Q: What does GGA-PBEsol give for Cd2 S1 Se1 (P4/mmm, No. 123)?
A: The formation energy from the elements is -0.50 eV atom⁻¹.

Q: What does rev-vdW-DF2 give for HfZr3Se6Te2 (P3m1)?
A: The formation energy from the elements is -1.23 eV atom⁻¹.

Task: estimate the GGA-PBEsol result for Ca1 Na1 P1 (F4̄3m, No. 216).
Answer: formation energy from the elements -0.81 eV atom⁻¹

Q: What does PET-OMat-S (machine-learned potential) give for TiNi4Al5 (P4/mmm)?
A: The formation energy from the elements is -0.61 eV atom⁻¹.

Q: What does r²SCAN give for As1 Ru1 Zr1 (P6̄2m, No. 189)?
A: The formation energy from the elements is -0.95 eV atom⁻¹.

Task: estimate the GGA-PBEsol result for Hf1 Na1 Nb1 O6 Sr1 (P4₂/mmc, No. 131).
Answer: formation energy from the elements -3.04 eV atom⁻¹

Task: estimate the r²SCAN result for NbVN (P4/nmm).
Answer: formation energy from the elements -1.00 eV atom⁻¹

Task: estimate the rMS-RPBEl result for Ti5NbC2 (Pm) (remark: doubtful: it includes the strain energy of another functional's geometry).
Answer: formation energy from the elements -0.43 eV atom⁻¹

Task: estimate the LDA result for F2 O1 Ta1 (P4/mmm, No. 123).
Answer: formation energy from the elements -3.08 eV atom⁻¹

Q: What does GGA-PBEsol give for Zn6N (P-31m)?
A: The formation energy from the elements is 0.23 eV atom⁻¹.

Task: estimate the TM result for rock-salt SnC (remark: doubtful: it includes the strain energy of another functional's geometry).
Answer: formation energy from the elements 1.01 eV atom⁻¹

Q: What does r²SCAN give for Al5 W1 (R32, No. 155)?
A: The formation energy from the elements is -0.17 eV atom⁻¹.

Task: estimate the r²SCAN result for InAl2P2Bi (Imm2).
Answer: formation energy from the elements -0.34 eV atom⁻¹

Q: What does OFR2 give for Ga2 O1 Sc4 (I4/mmm, No. 139) (remark: doubtful: it includes the strain energy of another functional's geometry)?
A: The formation energy from the elements is -1.29 eV atom⁻¹.

Q: What does r2SCAN+SOC give for LaPtPb2Si (I4mm)?
A: The formation energy from the elements is -0.51 eV atom⁻¹.

Q: What does r²SCAN give for Cu3 Ti2 (Cmcm, No. 63)?
A: The formation energy from the elements is -0.11 eV atom⁻¹.
Experiment gives Cu3 Ti2 (P4/nmm) a formation enthalpy of -46.8 kJ/mol (calorimetry).